tetragonal Ba4Mg4AlGa3 in I4mm (uniaxial [110] strain of +0.75%) was studied in r2SCAN meta-GGA, where its cell length a equals 6.877 angstrom, its c-axis lattice parameter equals 15.74 angstrom, its mass density equals 3.939 g/cm³, its average distance from each atom to its closest neighbor equals 3.108 angstrom, its shortest bond length from Mg to its first coordination sphere equals 2.853 angstrom and its longest center-to-vertex distance in the Mg coordination polyhedron equals 2.915 angstrom. Within HSE06 hybrid DFT, monoclinic Pb3S2Te in C2/m (C2/m-ordered) is found to have an average volume per atom of 29.1 Å3/atom. hexagonal Na2Hg2GeSn in P-6m2 was studied in SevenNet-l3i5 (machine-learned potential) (remark: doubtful: it relaxed to a cell whose proportions differ from the given one's by over 8%), where its G_Hill equals 8.75 GPa, its Young's modulus E in the Hill approximation equals 24.16 GPa, its C11 equals 50.94 GPa, its C12 equals 35.97 GPa, its C13 equals 23.74 GPa and its C33 equals 41.98 GPa. Within HSE12s, hexagonal Mn2Ni3Ge in P6_3/mmc is found to have a net spin moment of 1.96 Bohr magnetons per atom. tetragonal MoWIr4Ga2 in P4/mmm was studied in DFT (PBEsol), where its ΔEf equals -0.40 eV/atom. PbN3I in P21/m was studied in GW (G0W0@r2SCAN), where its absorption edge at α = 10 μm⁻¹ equals 3.722 eV, its power reflection coefficient at 589 nm equals 18.75 %, its index of refraction at 589 nm equals 2.528, its extinction coefficient at 589 nm equals 0.000, its index of refraction at 193 nm equals 1.453 and its extinction coefficient at 193 nm equals 2.015. Within PET-OMat-S (machine-learned potential), cubic Pb2FeBiO6 in Fm-3m is found to have an average volume per atom of 14.1 Å3/atom. Within DFT (PBEsol), monoclinic Ni10HgAu in C2/m is found to have an average volume per atom of 11.7 Å3/atom. orthorhombic C4H11NO2S in Pmn2_1 ([100]–[001] shear strain: +2.25%) was studied in HISS, where its calculated Eg equals 8.56 eV. cubic ErNiAs in F-43m was studied in DFT (PBEsol), where its N(E) within ~0.2 eV of EF equals 2.410 states/eV per atom, its Fermi-surface average of vF equals 0.492 10⁵ m/s, its spin polarisation near the Fermi level equals -93.98 %, its G_Hill equals 42.38 GPa, its Young's modulus E in the Hill approximation equals 112.0 GPa and its C11 equals 188.1 GPa. Within r2SCAN meta-GGA, tetragonal PdPtSi2 in P4mm (uniaxial [100] strain of +1%) is found to have a c-axis lattice parameter of 4.942 angstrom, a mass density of 10.31 g/cm³, an average distance from each atom to its closest neighbor of 2.429 angstrom, a shortest bond length from Si to its first coordination sphere of 2.425 angstrom, a longest center-to-vertex distance in the Si coordination polyhedron of 2.550 angstrom and a strain averaged over the two transverse directions of -0.364 %. Within DFT (PBEsol), orthorhombic Sr2Mg2SiGe in Pmma is found to have a N(E) within ~0.4 eV of EF of 0.167 states/eV per atom and a total-energy difference E − E(ordered P4mm) of -0.044 meV per atom. tetragonal NbSnAs in P4/nmm was studied in SevenNet-l3i5 (machine-learned potential), where its bulk elastic modulus equals 128 GPa. Within r2SCAN meta-GGA, Nb2Co3Al3 in P4mm (+0.75% uniaxial strain along [110]) is found to have a calculated Eg of 0.00 eV. Within HSE06+D3, rhombohedral C3H12AlN in R3m is found to have a calculated direct gap Eg,dir of 6.820 eV. HfVS4 in C2/m was studied in PBEsol+DMFT, where its calculated Eg equals 0.00 eV. orthorhombic CdSiSbAs in I2_12_12_1 was studied in MACE-MPA-0 (machine-learned potential), where its G_Hill equals 17.47 GPa, its Young's modulus E in the Hill approximation equals 46.81 GPa, its Poisson's ratio (Voigt–Reuss–Hill average) equals 0.340, its polycrystalline P-wave velocity equals 3.787 km s⁻¹, its transverse acoustic velocity vT in polycrystalline form equals 1.865 km s⁻¹ and its Debye temperature from elastic constants equals 205.6 K. Within r2SCAN+D3(BJ), trigonal NbW3S5Te3 in P3m1 ((0001)-plane biaxial strain: +3%) is found to have a cell length a of 3.435 angstrom, a c-axis lattice parameter of 25.63 angstrom, a mass density of 7.530 g/cm³, an average distance from each atom to its closest neighbor of 2.528 angstrom, a shortest bond length from W to its first coordination sphere of 2.441 angstrom and a longest center-to-vertex distance in the W coordination polyhedron of 2.727 angstrom. orthorhombic VW3Se8 in Pmm2 was studied in GFN1-xTB (tight binding), where its average volume per atom equals 18.0 Å3/atom. Within r2SCAN meta-GGA, orthorhombic Sr2ZrSnO6 in Pmm2 (remark: doubtful) is found to have an electron effective mass m* of 0.33 m_e. trigonal ordered Ta0.5Nb0.5Co2 in P-3m1 was studied in rSCAN, where its net spin moment equals 1.20 Bohr magnetons per atom. Within DFT (PBEsol), Sr3V2O8 in R-3m is found to have an electron effective mass m* of 1.99 m_e. Within PBEsol+SOC, cubic Ba2ReNiO6 in Fm-3m is found to have a N(E) within ~0.2 eV of EF of 0.654 states/eV per atom, a highest spin magnetic moment among all atomic sites of 1.390 μB and a max. abs. orbital moment on a single atom of 0.107 μB. When Ba2ReNiO6 (six-layer hexagonal, P3m1) is measured, the ordered moment is 1.6 μB (for Ni, along c, neutron powder diffraction). monoclinic WTaMoCo5 in Cm was studied in DFT (PBEsol), where its mass density equals 12.90 g/cm³, its average distance from each atom to its closest neighbor equals 2.463 angstrom, its cell length a equals 8.386 angstrom, its cell parameter along the b axis equals 5.191 angstrom, its c-axis lattice parameter equals 6.116 angstrom and its β angle of the conventional unit cell equals 133.1 °. Within vdW-DF-cx, Hf6Ga2B in P4/mmm (remark: doubtful: it includes the strain energy of another functional's geometry) is found to have a ΔEf of -0.30 eV/atom. Within HSE06 hybrid DFT, triclinic C24H56BiI9N4 in P-1 (uniaxial strain ∥ [010]: +3%, transverse dimensions constant) is found to have a calculated Eg of 2.91 eV. In experiments on unstrained C24H56BiI9N4 (P-1), the optical gap is 1.58 eV (absorption onset). Within r2SCAN meta-GGA, Ni2W2Si3Ge in P4mm (+4.5% shear strain between [100] and [001]) is found to have a N(E) within ~0.2 eV of EF of 0.672 states/eV per atom, a total energy per atom referenced to zero strain of 3.018 meV per atom and a shear stress of 1.600 GPa. monoclinic Ta2NiMo6 in C2/m was studied in DFT (PBEsol), where its ΔEf equals 0.04 eV/atom. Within DFT (PBEsol), cubic LuRu in Pm-3m (keeping the ScRu lattice) is found to have a C44 of 81.03 GPa, a Poisson's ratio (Voigt–Reuss–Hill average) of 0.330, a polycrystalline P-wave velocity of 4.837 km s⁻¹, a transverse acoustic velocity vT in polycrystalline form of 2.439 km s⁻¹ and a Debye temperature from elastic constants of 323.7 K. rhombohedral Pb2TiBiSe6 in R-3 ((0001)-plane biaxial strain: -2%) was studied in SevenNet-l3i5 (machine-learned potential), where its total energy per atom referenced to zero strain equals 2.534 meV per atom and its mean in-plane normal stress in the tension-positive convention equals -0.745 GPa. Within DFT-LDA, trigonal AlBNSb in P3m1 is found to have a N(E) within ~0.4 eV of EF of 0.158 states/eV per atom. In3TiSn2N2 in P3m1 was studied in DFT (PBEsol) (remark: without LO-TO splitting), where its highest Γ-point phonon frequency equals 556 cm⁻¹.